DFT results

- rhombohedral Zr2Hf3Ir (R-3m, No. 166): HSE06 heat of formation -0.4 eV/atom
- tetragonal Cs4TlCl5 (I4, No. 79), under uniaxial strain of +2.4% in the [100] direction: LDA atomic volume 37 Å³/atom
- CsCdP (P4/nmm): PBEsol bulk modulus K 23 GPa
- monoclinic Ta2VCo2Mo (C2/m, No. 12): optB88-vdW (remark: doubtful: it includes the strain energy of another functional's geometry) heat of formation -0.1 eV/atom
- zinc blende BeS, biaxially strained by +3% in the (001) plane, cell otherwise fixed: MS-PBEl calculated minimum vertical band gap 5.987 eV
- InAl3N4 (P3m1), +1% uniaxial strain along [0001]: r2SCAN (remark: without LO-TO splitting) maximum zone-center phonon frequency (no LO-TO splitting) 827 1/cm
- tetragonal ordered In0.4Ga0.6As0.8Sb0.2 (I-4m2, No. 119): PBEsol lowest optical-branch frequency at the BZ center (negative for an imaginary mode) 31.46 1/cm, κl,avg (300 K) 7.783 W/m·K, lattice thermal conductivity κ⊥ (normal to c) at room temperature 9.419 W/m·K, mean κ_lat of the monoisotopic crystal at room temperature 7.840 W/m·K
- rhombohedral Al5P3BiSb (R3m, No. 160): r2SCAN+rVV10 N(E) within ~0.2 eV of EF 0.068 states/eV per atom
- orthorhombic MgInAlO4 (Imma, No. 74): r2SCAN+D3(BJ) lowest optical-branch frequency at the BZ center (negative for an imaginary mode) 109.2 1/cm, average electronic part of the relative permittivity 3.316, static refractive index n(0) averaged over directions 1.821
- monoclinic ordered Ga0.25Sc0.25In0.5N (Cm, No. 8): PBEsol static dielectric constant 59
- MgSrZnN2 (I4mm): HSE06 calculated minimum vertical band gap 1.054 eV
- tetragonal Cu2CoSiS4 (I-42m, No. 121): SevenNet-l3i5 (machine-learned potential) (remark: not the ground state; without LO-TO splitting) maximum zone-center phonon frequency (no LO-TO splitting) 458 1/cm
- beta-GaSe (P63/mmc, No. 194), P = 2 GPa: DSH calculated electronic band gap 1.8 eV [lab value: GaSe (P63/mmc) at ambient pressure: band gap = 1.98 eV (295 K, optical absorption)]
- Ba4As2HBr (R-3m): PBEsol (remark: doubtful) average electronic part of the relative permittivity 7.179, static refractive index n(0) averaged over directions 2.679
- cubic NaYRuH6 (F-43m, No. 216): PBEsol (remark: without LO-TO splitting) maximum zone-center phonon frequency (no LO-TO splitting) 1850 1/cm
- cubic CoGaSn (F-43m, No. 216): r2SCAN atomic volume 17 Å³/atom
- tetragonal Li2RaGeSe4 (I-42m, No. 121), (001) in-plane biaxial strain of -0.8%: PBEsol lowest optical-branch frequency at the BZ center (negative for an imaginary mode) 51.47 1/cm
- hexagonal Pd3Cu2In (P-6m2, No. 187): PBEsol heat of formation 0.1 eV/atom
- α-SrSiO3, (001) in-plane biaxial strain of +2.4%: r2SCAN+D3(BJ) average electronic part of the relative permittivity 2.605, static refractive index n(0) averaged over directions 1.614 [lab value: unstrained SrSiO3 (C2/c): refractive index = 1.634 (at 656 nm, greatest principal value, immersion method)]
- rhombohedral CaIn2SnO6 (R3, No. 146): HSE06+BSE refractive index at 589 nm including excitonic effects 2.099
- Mg2BeS3 (Cc), +4.5% shear strain between [010] and [001]: r2SCAN total energy per atom referenced to zero strain 4.578 meV atom⁻¹, shearing stress 1.663 GPa
- orthorhombic BaMg2O3 (Immm, No. 71): PBEsol atomic volume 13 Å³/atom
- tetragonal FePtCu2 (P4mm, No. 99): r2SCAN calculated electronic band gap 0.0 eV
- Sb2Ti4O11 (C2/m): PBEsol ω_max(Γ) of the simulation cell 907.3 1/cm